- BaZnIn3 [I4mm, No. 107]: isotropic Eliashberg theory in r2SCAN r2SCAN-based critical temperature within the isotropic Migdal–Eliashberg formalism 0.3 K
- LaCeSi2 [Pmc2_1, No. 26]: r2SCAN meta-GGA ΔEf -0.77 eV/atom
- orthorhombic platinum silicide(210): r2SCAN meta-GGA vacuum work function 5.23 eV [measured: PtSi (Pnma): work function = 5.4 eV (approximate mid-value of reported values)]
- LiBaSb [P6_3/mmc, No. 194]: r2SCAN meta-GGA volumetric heat capacity at 298 K in the harmonic approximation (r2SCAN) 1.21 MJ/(m³·K)
- Li2GeO3 [Cmc21]: HSE06 hybrid DFT theoretical energy gap 5.71 eV [measured: optical gap = 6.0 eV]
- RhBe3 [P6_3/mmc, No. 194]: r2SCAN meta-GGA mean atomic volume 9.3 A^3/atom
- potassium magnesium carbonate [R-3m, No. 166]: r2SCAN meta-GGA density ρ 2.80 g/cm³, signed distance to the hull of all other phases (positive above) -12 meV per atom, cohesive energy per atom 5.30 eV/atom [measured: density = 2.671 g/cm³ (single crystal)]
- LaAgCdP2 [P3m1, No. 156]: r2SCAN meta-GGA density ρ 6.21 g/cm³, signed distance to the hull of all other phases (positive above) -22 meV per atom, cohesive energy per atom 3.77 eV/atom
- D019 MoRh3 [P63/mmc]: r2SCAN meta-GGA ΔEf -0.26 eV/atom
- potassium fluorozirconate [C2/c, No. 15]: r2SCAN+rVV10 mean atomic volume 14.0 A^3/atom [measured: volume = 14.49 Å³/atom (295 K, diffraction)]
- GaAl3 [Pm-3m]: PBEsol, at 300 K with vibrations mean atomic volume at T = 300 K from the PBEsol functional with lattice vibrations 16.79 A^3/atom
- AsTe [Fm-3m, No. 225]: r2SCAN+rVV10 ΔEf 0.12 eV/atom
- KAgTe [P63/mmc]: r2SCAN+rVV10 mean atomic volume 30.7 A^3/atom
- NaNiH3 [Pm-3m]: r2SCAN meta-GGA ΔEf -0.24 eV/atom
- half-Heusler LiMgSb [F-43m]: r2SCAN+rVV10 ΔEf -0.68 eV/atom
- Li2O [Fm-3m]: r2SCAN meta-GGA magnetic moment per atom 0.00 μB/atom
- potassium plumbate [Cmc2_1, No. 36]: HSE06 hybrid DFT magnetic moment per atom 0.00 μB/atom
- Ca2BiCl [R-3m, No. 166]: r2SCAN+rVV10 mean atomic volume 30.2 A^3/atom
- LuPt2Si(101) [Pnma, No. 62]: r2SCAN meta-GGA surface energy per unit area 1.57 J/m²
- SmPt2Si2(102) [P4/nmm, No. 129]: r2SCAN meta-GGA vacuum work function 4.29 eV
- NaZnSb [P63mc]: HSE06 hybrid DFT theoretical energy gap 0.69 eV
- Cr3RhN [Pm-3m, No. 221]: r2SCAN meta-GGA mean atomic volume 12.1 A^3/atom
- Tl3GaF6 [Fm-3m, No. 225]: HSE06 hybrid DFT theoretical Eg (direct) 4.25 eV
- Ta4FeGe [P4/mcc, No. 124]: r2SCAN meta-GGA density ρ 14.45 g/cm³, signed distance to the hull of all other phases (positive above) 44 meV per atom, cohesive energy per atom 6.93 eV/atom, electronic density of states at the Fermi level N(EF) 0.57 per eV per atom